Calculated properties

| formula | symmetry | case | theory | remark | result | expt. |
|---|---|---|---|---|---|---|
| O3SnZn | R32 | biaxially strained by -2% in the (0001) plane | HSE06@PBE | - | computed bandgap 3.11 eV | unstrained O3SnZn (R-3): band gap 3.7 eV (powder, optical absorption) |
| Cd3SeTe2 | Imm2 | biaxially strained by -1.5% in the (010) plane | GGA-PBEsol | - | volume per atom 31.3 A^3/atom | - |
| CoCuPt | P3m1 | - | PET-OMat-S (machine-learned potential) | - | G_H 80.25 GPa; E_Hill 210.5 GPa; c11 337.2 GPa; c12 131.8 GPa; c13 109.7 GPa; c33 301.9 GPa | - |
| ordered Sn0.5Ge1.5Pb | I-4m2 | - | DFT-LDA | - | N(E) within ~0.2 eV of E_F 0.139 states/eV per atom | - |
| K2Se5Sn2 | C2/c | biaxially strained by +2% in the (010) plane | GGA-PBEsol | - | effective mass of electrons 0.21 m_e | - |
| CaCu5 | P6/mmm | - | r2SCAN meta-GGA | - | incompressibility 104 GPa | - |
| PtW3 | Cmmm | pressurized to 4.5 GPa | r²SCAN+rVV10 | - | N(E) within ~0.2 eV of E_F 0.490 states/eV per atom; average band velocity magnitude at E_F 6.025 10⁵ m/s | - |
| GdRh | Pm-3m | at 4 GPa | GGA-PBE | - | lattice parameter along the a axis 3.422 angstrom; density ρ 10.78 g/cm3; average nearest-neighbour interatomic distance 2.964 angstrom | GdRh (CsCl type, Pm-3m) at ambient pressure: a = 3.44 Å |
| gamma-Mg2O4Si | - | applied [001]–[110] shear of +1.8% | GGA-PBE | without LO-TO splitting | ω_max(Γ) 793 cm⁻¹ | unstrained Mg2O4Si (Fd-3m): highest zone-centre phonon 834 cm⁻¹ (Raman) |
| ordered GeS0.5Se0.5 | P2_1/m | under uniaxial strain of +1.5% in the [010] direction | rev-vdW-DF2 | - | longest Se–X distance (X = first-shell neighbor) 2.601 angstrom; mean strain normal to the load axis -0.649 % | - |
| B7N4P3 | R3m | biaxially strained by +0.75% in the (0001) plane | PET-MAD-S 1.6 (machine-learned potential) | - | volume per atom 8.4 A^3/atom | - |
| ordered HgS0.25Se0.5Te0.25 | Cm | - | PET-OMat-S (machine-learned potential) | - | lowest ω_opt(Γ) (< 0 if imaginary) -48.25 cm⁻¹ | - |